Within vdW-DF-cx, tetragonal IrTi is found to have a volume of 14.7 Å³/atom. In the lab, IrTi (P4/mmm) shows a volume of 14.74 Å³/atom (diffraction).

Se6WZr3 (R-3) was studied in PET-OMat-S (machine-learned potential) (remark: without LO-TO splitting), where its highest zone-center phonon frequency equals 241 cm-1.